PBEsol predicts that PdIr3Y4 in #123 has a resistivity at 300 K of 10.6 μΩ cm.

PBEsol predicts that cubic potassium tantalum oxide has a lowest optical phonon at the zone centre (negative if imaginary) of 49.66 cm⁻¹.

MACE-MPA-0 (machine-learned potential) predicts that InHg2CuTe4 in #8 (remark: without LO-TO splitting) has a top optical phonon of 153 cm⁻¹.

PBEsol gives Ti2Si3C5 in #119 an energy of formation of -0.14 eV per atom.

PET-OMat-S (machine-learned potential) gives hexagonal lithium peroxide a mean lattice thermal conductivity at 300 K of 5.258 W/(m K), a lattice thermal conductivity across the c axis at 300 K of 5.434 W/(m K), a lattice thermal conductivity along the c axis at 300 K of 4.908 W/(m K) and a mean lattice thermal conductivity at 300 K with a single isotope of each element of 5.306 W/(m K).

SevenNet-0 (machine-learned potential) predicts that ZrV3Ru4 in Im-3m has a volume of 14.8 Å³ per atom.

PET-MAD-S 1.6+D3(BJ) (machine-learned potential) predicts that Al3GaN4 in #38 (uniaxial strain ε = +1% along [100]) has a volume of 10.6 Å³ per atom.

WC predicts that MgCdZn2 in I4/mmm has a density of states within about 0.2 eV of the Fermi level of 0.321 states/eV per atom.

modified Tersoff (force field) gives hexagonal diamond silicon in #194 (+3% isotropic strain within the (10-10) plane) a volume of 20.9 Å³ per atom. Measurements on unstrained Si (Fd-3m) find a volume of 20.02 Å³/atom (298 K, diffraction).

rev-vdW-DF2 gives HfSrF6 in #225 (initial structure: R-3) a volume of 21.8 Å³ per atom. As measured, HfSrF6 (P21/c) has a volume of 15.94 Å³/atom (293 K, diffraction).

SCAN gives RhTi2 in #139 a volume of 15.1 Å³ per atom.

PBEsol predicts that Mo2ScInO8 in #164 has an energy of formation of -2.21 eV per atom.